DFT results

| compound | symmetry | system | theory | remark | magnetization M [Bohr magnetons per atom] | lab value |
|---|---|---|---|---|---|---|
| CoAs (cobalt arsenide) | Pnma, #62 | (010)-oriented surface, 5.2 Å film | r2SCAN+rVV10 | doubtful | 0.32 | - |
| beta-cobalt | - | (110)-oriented surface, 7.4 Å film | DFT-LDA | - | 1.66 | - |
| HfVO4 | Cmmm, #65 | (010)-oriented surface, 13.2 Å film | r2SCAN+D3(BJ) | - | 0.17 | - |
| α-iron | - | (111)-oriented surface, 10.5 Å film | DFT (PBEsol) | - | 2.25 | - |
| NiAs-type CrTe | P63/mmc | (11-20) surface, 8.1 Å film | DFT (PBE) | - | 1.98 | - |
| WC-type vanadium carbide | - | (11-20)-oriented surface, 5.6 Å film | r2SCAN meta-GGA | - | 0.13 | - |
| IrNiCu | P3m1, #156 | - | DFT (PBEsol) | - | 0.20 | - |
| Fe2GeSi | P21 | (001) surface, 4.5 Å film | DFT (PBEsol) | - | 0.87 | - |
| MnAuZn2 | P4/mmm | - | DFT (PBEsol) | - | 0.65 | - |
| TaCo3 | - | (0001)-cut slab, about 10 Å thick | r2SCAN meta-GGA | - | 0.56 | - |
| L10 FeNi | P4/mmm, #123 | - | r2SCAN meta-GGA | - | 1.72 | Fe0.5Ni0.5 (alloy, Fm-3m): saturation moment per atom 1.56 μB (single crystal, 300 K, disordered, volume magnetization) |
| MoCoSi | - | (110)-cut slab, about 8 Å thick (on the ordered crystal's own axes), with Ti for the outermost Co | DFT (PBE) | - | 0.14 | - |
| MoNiSi | F-43m, #216 | - | DFT (PBEsol) | - | 0.44 | - |
| Fe2HfO4 | Fd-3m, #227 | - | DFT (PBE) | - | 1.14 | - |
| β-NiMn | - | - | WC | - | 2.17 | - |
| Cd (cadmium) | - | (001)-cut slab, about 11 Å thick, with Mn for the outermost Cd | optB86b-vdW | - | 1.66 | - |
| PdNi | P-6m2 | (11-20) surface, 8.1 Å film | RPBE | - | 0.56 | - |
| FeCoSi2 | P2_1, #4 | - | DFT (PBEsol) | - | 0.25 | - |
| RhCo | P-6m2, #187 | (11-20)-oriented surface, 5.3 Å film | revPBE | - | 1.50 | - |
| NiPt | P-6m2, #187 | - | DFT (PBE) | - | 0.53 | NiPt (disordered, Fm-3m): saturation moment per atom 0.25 μB (disordered, vibrating sample magnetometer) |
| MnZn | Pm-3m, #221 | (110)-oriented surface, 10.4 Å film | LDA (VWN) | - | 1.52 | - |
| FeSb | P63/mmc | (10-10) surface, 10.3 Å film | DFT (PBE) | - | 0.83 | - |
| RuCoSi2 | P21 | - | DFT (PBE) | - | 0.24 | - |
| ThCr2Si2-type LaCo2P2 | I4/mmm, #139 | - | DFT (PBEsol) | - | 0.17 | net moment 0.184 μB/atom (at 2 K, from Arrott plots of the magnetisation, on a single crystal) |
| HfVS4 | C2/m, #12 | - | PBE+D3(BJ) | - | 0.17 | - |
| MnTiP2 | P-3m1, #164 | - | BLYP | - | 0.60 | - |
| MnSb2F12 | P-1, #2 | - | DFT-LDA | - | 0.33 | - |
| hcp nickel | P6_3/mmc, #194 | - | WC | - | 0.61 | Ni (fcc, Fm-3m): saturation moment per atom 0.616 μB (ground state, T = 0) |
| CoFe | P-6m2, #187 | (11-20)-oriented surface, 6.2 Å film | r2SCAN meta-GGA | - | 2.38 | - |
| MnAs (manganese arsenide) | Pnma, #62 | - | DFT (PBE) | - | 0.85 | MnAs (NiAs type, P63/mmc): saturation moment per atom 1.7 μB (extrapolated to 0 K, magnetization) |
| Co3Fe | Pm-3m, #221 | (111)-oriented surface, 8.0 Å film | DFT (PBEsol) | doubtful | 1.88 | - |
| MnNiP | Pnma, #62 | (010)-oriented surface, 5.2 Å film | DFT (PBE) | - | 1.10 | - |